{"formula": "CsMnBr4", "sg": "#20", "xc": "r2SCAN+U", "remark": "the magnetic order is undecided", "net moment [μB per atom]": 0.67}
{"formula": "Ra4BiAsO", "sg": "I4mm", "xc": "the RPA on the volume (on PBEsol's orbitals)", "volume by the RPA [Å³ per atom]": 38.23}
{"formula": "Fe7ZnC", "sg": "#119", "xc": "DFT-r2SCAN", "largest atomic moment [μB]": 3.06, "magnetisation [T]": 2.03, "size of the spin polarisation at Fermi level [%]": 31, "lead of parallel spins over the best other order [meV per magnetic atom]": 155}
{"formula": "HfFeRu4Ge2", "sg": "R-3m", "xc": "r2SCAN+rVV10", "largest atomic moment [μB]": 3.26, "magnetisation [T]": 0.42, "size of the spin polarisation at Fermi level [%]": 81, "lead of parallel spins over the best other order [meV per magnetic atom]": 33}
{"formula": "hexagonal K2MnF6", "xc": "DFT-r2SCAN", "density [g/cm³]": 3.19, "energy above competing phases [meV/atom]": -61, "cohesive energy [eV/atom]": 4.14, "experiment": "density = 2.93 g/cm³ (hexagonal, pycnometry)"}
{"formula": "RbZn4P3", "sg": "#123", "xc": "DFT-PBE", "energy of formation [eV per atom]": -0.32}
{"formula": "Ca2PCl", "sg": "#166", "xc": "r2SCAN+rVV10", "energy of formation [eV per atom]": -1.96}
{"formula": "LuZrCo4B4", "sg": "#123", "xc": "DFT-r2SCAN", "shear modulus [GPa]": 143, "Young's modulus [GPa]": 339}
{"formula": "BiCoO4", "sg": "I41md", "xc": "r2SCAN+U", "largest atomic moment [μB]": 3.02, "magnetisation [T]": 0.00}
{"formula": "Be2AsN3", "sg": "Cmc21", "xc": "r2SCANh", "volume [Å³ per atom]": 8.5}
{"formula": "BaPbZr2O6", "sg": "#123", "xc": "DFT-HSE06", "calculated band gap [eV]": 4.61}
{"formula": "MgZn2Se3", "sg": "#119", "xc": "an optimally tuned hybrid (PBE-based)", "tuned share of exact exchange at short range [%]": 40.5, "spread of the Wannier function that it's tuned on [Å²]": 2.25}
{"formula": "NaLa2MnO6", "sg": "#14", "xc": "DFT-PBE", "calculated band gap [eV]": 0.00}
{"formula": "BaNiSe2", "sg": "P4/nmm", "case": "transition: Néel", "xc": "r2SCAN linear response, Monte Carlo", "Néel temperature by linear response [K]": 116}
{"formula": "rubidium-intercalated graphite (RbC8)", "xc": "r2SCAN+rVV10", "shear modulus [GPa]": 75, "Young's modulus [GPa]": 183}
{"formula": "RbNa2CuS2", "sg": "#139", "xc": "DFT-HSE06", "calculated least direct gap [eV]": 3.55}
{"formula": "Fe5Sc3O12", "sg": "#1", "xc": "DFT-r2SCAN", "density [g/cm³]": 4.71, "energy above competing phases [meV/atom]": 62, "cohesive energy [eV/atom]": 5.91}
{"formula": "InGaTe2", "sg": "#12", "xc": "HSE06 with spin-orbit coupling", "calculated band gap [eV]": 0.91}
{"formula": "LaScSe3", "sg": "Cmcm", "xc": "DFT-r2SCAN", "net moment [μB per atom]": 0.00}
{"formula": "KSnI3", "sg": "#63", "xc": "DFT-HSE06", "calculated least direct gap [eV]": 2.49, "calculated band gap with spin-orbit coupling [eV]": 2.17}
{"formula": "Li4Cu2Se3", "sg": "#139", "xc": "r2SCANh", "net moment [μB per atom]": 0.00}
{"formula": "K2Mg(CO3)2", "sg": "R-3m", "xc": "PBE0", "calculated least direct gap [eV]": 7.02, "density [g/cm³]": 2.74, "energy above competing phases [meV/atom]": -5, "experiment": "density = 2.671 g/cm³ (single crystal)"}
{"formula": "Ni2BeH", "sg": "#119", "xc": "DFT-PBE", "density [g/cm³]": 6.63, "energy above competing phases [meV/atom]": 34, "cohesive energy [eV/atom]": 4.09, "states at Fermi level [per eV per atom]": 0.38}
{"formula": "β-BaCu2S2", "xc": "DFT-PBE", "density [g/cm³]": 5.64, "energy above competing phases [meV/atom]": 19, "cohesive energy [eV/atom]": 3.95}
{"formula": "TaVOs", "sg": "#107", "xc": "DFT-r2SCAN", "net moment [μB per atom]": 0.00}
{"formula": "MnGaAl", "sg": "#139", "xc": "DFT-r2SCAN", "energy of formation [eV per atom]": -0.16}
{"formula": "Na2GeB6Bi", "sg": "#164", "xc": "r2SCAN+rVV10", "density [g/cm³]": 4.29, "energy above competing phases [meV/atom]": 154, "cohesive energy [eV/atom]": 4.68, "states at Fermi level [per eV per atom]": 0.20}
{"formula": "NiV2O6", "sg": "#147", "xc": "DFT-r2SCAN", "largest atomic moment [μB]": 1.62, "magnetisation [T]": 0.00, "lead of parallel spins over the best other order [meV per magnetic atom]": -1}
{"formula": "hexagonal Mn2P", "case": "double counting: fixed, kelvin: 600", "xc": "PBEsol+DMFT at 600 K with a fixed double counting, paramagnetic", "paramagnet's gap by DMFT [eV]": 0.0, "paramagnet's largest lasting local moment along one axis by DMFT [μB]": 3.0, "largest instantaneous local moment along one axis by DMFT [μB]": 3.25, "experiment": "Mn2P (P-62m): band gap = 0 eV (a metal, no gap)"}
{"formula": "TiAs2", "sg": "#62", "xc": "DFT-r2SCAN", "density [g/cm³]": 6.50, "energy above competing phases [meV/atom]": 20, "cohesive energy [eV/atom]": 4.16, "states at Fermi level [per eV per atom]": 0.19}
{"formula": "Dy3TiBi5", "sg": "Pnma", "xc": "r2SCAN+rVV10", "remark": "4f moments left out", "net moment [μB per atom]": 0.00}
{"formula": "SrLaAsTe", "sg": "R3m", "xc": "r2SCAN+rVV10", "energy of formation [eV per atom]": -1.86}